First-principles data

CuInSbO4 [Imma]
functional: GGA-PBEsol
lowest zone-centre optic mode frequency (negative when imaginary): -428.1 1/cm

CaCu$_4$LaMg$_4$ [P$\bar{1}$, No. 2]
functional: PET-OMat-S (machine-learned potential)
lowest zone-centre optic mode frequency (negative when imaginary): 58.50 1/cm

CaCdCu$_4$Mg$_4$ [P$\bar{1}$, No. 2]
functional: PET-OMat-S (machine-learned potential)
lowest zone-centre optic mode frequency (negative when imaginary): 51.44 1/cm

Cs$_2$O$_4$Te [I4/mmm, No. 139]
functional: GGA-PBEsol
lowest zone-centre optic mode frequency (negative when imaginary): 76.05 1/cm
average electronic part of the relative permittivity: 4.211
static refractive index n(0) averaged over directions: 2.052

AlFeMn [I4mm, No. 107]
functional: SevenNet-l3i5 (machine-learned potential)
remark: doubtful: it relaxed to a cell whose proportions differ from the given one's by over 8%
lowest zone-centre optic mode frequency (negative when imaginary): 161.4 1/cm

Zn2SnTe3 [P-3m1]
functional: GGA-PBEsol
lowest zone-centre optic mode frequency (negative when imaginary): 45.41 1/cm

PdV$_5$ [C2/m, No. 12]
functional: PET-OMAD-S (machine-learned potential)
lowest zone-centre optic mode frequency (negative when imaginary): 146.7 1/cm

FeMo$_2$Pt$_9$ [P4/mmm, No. 123]
functional: GGA-PBEsol
remark: doubtful
lowest zone-centre optic mode frequency (negative when imaginary): 66.34 1/cm

CoFeMn$_{10}$Pd$_4$ [C2/m, No. 12]
functional: PET-OMat-S (machine-learned potential)
lowest zone-centre optic mode frequency (negative when imaginary): 73.10 1/cm

La2CdZnP2O2 [P-4m2]
functional: GGA-PBEsol
lowest zone-centre optic mode frequency (negative when imaginary): 55.17 1/cm

C$_5$H$_4$Br$_2$OS$_2$ [C2/c, No. 15], at 3 GPa
functional: r2SCAN+D3(BJ)
lowest zone-centre optic mode frequency (negative when imaginary): 53.60 1/cm

Si$_3$U [Pm$\bar{3}$m, No. 221], +0.5% biaxial strain in the (001) plane
functional: PET-OMat-S (machine-learned potential)
lowest zone-centre optic mode frequency (negative when imaginary): 149.7 1/cm

AgBiC$_2$Zr$_4$ [P$\bar{6}$m2, No. 187]
functional: MACE-MPA-0 (machine-learned potential)
lowest zone-centre optic mode frequency (negative when imaginary): 46.58 1/cm

GaHf$_2$Mn$_3$ [R$\bar{3}$m, No. 166]
functional: PET-OMat-S (machine-learned potential)
lowest zone-centre optic mode frequency (negative when imaginary): 120.0 1/cm

Co5Ga4Al [P4/mmm]
functional: HSE
lowest zone-centre optic mode frequency (negative when imaginary): 86.00 1/cm

AuNi$_3$S [Pm$\bar{3}$m, No. 221]
functional: SOGGA
lowest zone-centre optic mode frequency (negative when imaginary): -132.4 1/cm

Pt5NiAu4 [P4/mmm]
functional: PET-OMat-S (machine-learned potential)
lowest zone-centre optic mode frequency (negative when imaginary): 22.35 1/cm

Cu$_2$Si$_3$ [P$\bar{3}$m1, No. 164]
functional: PET-OMAD-S (machine-learned potential)
lowest zone-centre optic mode frequency (negative when imaginary): 107.3 1/cm

C8H6O2 [P21/c]
functional: rVV10
lowest zone-centre optic mode frequency (negative when imaginary): 41.46 1/cm

CoLaPdSb$_2$ [P4/nmm, No. 129]
functional: SevenNet-0 (machine-learned potential)
lowest zone-centre optic mode frequency (negative when imaginary): 29.78 1/cm

AgGa$_5$S$_7$Se [R3m, No. 160]
functional: PET-OMat-S (machine-learned potential)
lowest zone-centre optic mode frequency (negative when imaginary): 38.57 1/cm

BiHRbY [R3m, No. 160]
functional: GGA-PBEsol
lowest zone-centre optic mode frequency (negative when imaginary): 48.15 1/cm
average electronic part of the relative permittivity: 5.636
static refractive index n(0) averaged over directions: 2.374

CuIrZn$_6$ [Pmm2, No. 25]
functional: GGA-PBEsol
lowest zone-centre optic mode frequency (negative when imaginary): 85.66 1/cm

F$_4$Nb$_3$O$_8$Sb [Pmm2, No. 25]
functional: PET-MAD-S 1.6 (machine-learned potential)
lowest zone-centre optic mode frequency (negative when imaginary): -66.35 1/cm

ZnCN2 [R-3m]
functional: GGA-PBEsol
lowest zone-centre optic mode frequency (negative when imaginary): 180.0 1/cm
strong-absorption edge at α = 10 × 10⁴ cm⁻¹: 3.924 eV
589 nm reflectivity: 18.00 %
RI at 589 nm: 2.474
k at 589 nm: 0.000
RI at 193 nm: 1.909

Co$_3$IrNb$_2$ [R$\bar{3}$m, No. 166]
functional: PET-OMat-S (machine-learned potential)
lowest zone-centre optic mode frequency (negative when imaginary): -66.18 1/cm

O$_8$SiSn$_6$ [F$\bar{4}$3m, No. 216]
functional: SevenNet-0 (machine-learned potential)
lowest zone-centre optic mode frequency (negative when imaginary): -67.20 1/cm

C$_2$H$_6$Br$_2$SSe [P2$_1$/c, No. 14]
functional: rVV10
lowest zone-centre optic mode frequency (negative when imaginary): 12.60 1/cm

Ti2NiCd5 [I4/mmm]
functional: MACE-MPA-0 (machine-learned potential)
lowest zone-centre optic mode frequency (negative when imaginary): 68.66 1/cm

FeMgSc$_2$ [P4/mmm, No. 123], -2% biaxial strain in the (001) plane
functional: HSE
lowest zone-centre optic mode frequency (negative when imaginary): 164.8 1/cm

matlockite-type BaFBr [P4/nmm]
functional: GGA-PBEsol
lowest zone-centre optic mode frequency (negative when imaginary): 73.53 1/cm
average electronic part of the relative permittivity: 3.377
static refractive index n(0) averaged over directions: 1.837
linear birefringence (e-ray index minus o-ray index): -0.024
experiment: refractive index = 1.724 (powder, at 589 nm, along c, grain immersion in white light)

As$_2$HfMn$_2$ [I4/mmm, No. 139]
functional: HSE
lowest zone-centre optic mode frequency (negative when imaginary): 77.81 1/cm